Calculated properties

formula; space group; system; method; remark; result; lab value
orthorhombic HfZr2O6; Immm, #71; P = 3 GPa; PET-OMAD-S (machine-learned potential); -; volume per atom 11 Å³/atom; -
L12 Pd3Sn; Pm-3m; +1% uniaxial strain along [111]; MACE-MPA-0+D3(BJ) (machine-learned potential); -; volume per atom 16 Å³/atom; unstrained Pd3Sn (Pm-3m): volume = 15.61 Å³/atom (diffraction)
rhombohedral Al6C3As2; R-3m, #166; -; MACE-MPA-0 (machine-learned potential); without LO-TO splitting; top zone-centre optical mode 768 1/cm; -
SnPbSeTe; R3m; -; DFT-LDA; -; ΔE_f -0.4 eV per atom; -
rhombohedral CoNi4Si10; R-3m, #166; -; SevenNet-0 (machine-learned potential); -; wavenumber of the lowest-lying optical phonon at the Brillouin zone centre (negative if imaginary) 36.21 1/cm; -
orthorhombic Li8SiGeO8; Amm2, #38; uniaxial strain ∥ [010]: -1.6%; HSE06@PBE; -; calculated electronic band gap 6.5 eV; -
WMoS4; -; ultrathin sheet; GGA-PBEsol; -; electron affinity χ 5.7 eV; -
rhombohedral Ca3ZnO4; R-3m, #166; -; r2SCAN meta-GGA; -; ΔE_f -2.8 eV per atom; -
tetragonal Ba2LaCu3O6; P4/mmm, #123; -; MACE-MPA-0 (machine-learned potential); -; volume per atom 16 Å³/atom; -
Ga2YBN4; Pm; -; vdW-DF; doubtful; directionally averaged hole effective mass (harmonic mean) 2.485 m0; -
monoclinic FeNi3B3; Cc, #9; -; GGA-PBE; -; volume per atom 9 Å³/atom; -
hexagonal TiCoSi; P-62m, #189; (0001) biaxial strain, ε = +1%; GGA-PBEsol; -; "mean density of states in a window of roughly ±0.2 eV centred on E_F 0.796 states/eV per atom; strain energy 3.035 meV atom⁻¹"; -
LaYPt4Pb4; P4mm; -; GGA-PBEsol; -; "density 12.81 g/cm3; average nearest-neighbor distance 2.796 Å; cell parameter a 4.659 Å; c 10.97 Å; mean radius of the first coordination shell around the lead site 2.724 Å"; -
Cd3PSb; Pmm2; +1% biaxial strain in the (001) plane; PET-OMat-S (machine-learned potential); -; "strain energy 0.999 meV atom⁻¹; mean biaxial stress (tension positive) 0.557 GPa"; -
cubic PtFe; Pm-3m, #221; -; RPBE+SOC; not the ground state; calculated electronic band gap 0.0 eV; PtFe (P4/mmm): band gap = 0 eV (metallic, no gap)
tetragonal stannic oxide; I-42d, #122; -; GW (G₀W₀@PBE); -; calculated minimum direct band gap 4.261 eV; SnO2 (P42/mnm): band gap = 3.5 eV (approximate)